Simulation summary

With GGA-PBE, we obtain for MgIn<sub>3</sub> [#123] a net magnetic moment μ of 0.00 μB/atom. Calculations on LaSmSb [I4/mmm] with the free ion's multiplets yield a theoretical free-ion effective moment per f ion at 300 K of 1.6 Bohr magnetons. Calculations on Mg2V3N5 [P-1] (no spin) with r²SCAN yield a calculated density of 5.02 g/cc, a cohesive energy per atom of 5.27 eV/atom and an electronic density of states at the Fermi level N(E<sub>F</sub>) of 0.276 per eV per atom. Calculations on LiLaGdSbTe<sub>2</sub> [#63] with r²SCAN yield an atomic volume of 29.9 Å^3/atom. With HSE, we obtain for LiFeF<sub>4</sub> [#65] a highest magnetic moment on any atom of 4.07 Bohr magnetons, a magnetic polarization J of 0.00 T and an energy change from FM to the most stable non-FM ordering of -1 meV per magnetic atom. With r²SCAN, we obtain for FeSb3 [Im-3] a magnetic polarization (J = μ_0M) from r2SCAN of 0.00 T. Calculations on Co<sub>5</sub>B<sub>2</sub>P [#140] with r²SCAN yield a net magnetic moment μ of 0.72 μB/atom. With r²SCAN, we obtain for Y<sub>2</sub>Co<sub>17</sub> [#194] a formation energy from the elements of -0.07 eV/atom. With r2SCAN+U+rVV10, we obtain for rinneite K<sub>3</sub>NaFeCl<sub>6</sub> (remark: the magnetic order is undecided) a net magnetic moment μ of 0.00 μB/atom. Calculations on SrMo<sub>2</sub>As<sub>2</sub> [#139] with r²SCAN yield an atomic volume of 21.1 Å^3/atom. With GGA-PBE, we obtain for TbGa<sub>2</sub> [#191] an atomic volume of 21.2 Å^3/atom. Experimentally, TbGa2 (P6/mmm) has a volume of 20.94 Å³/atom (diffraction). With r²SCAN, we obtain for Zn<sub>3</sub>MnTe<sub>4</sub> [#160] a formation energy from the elements of -0.57 eV/atom.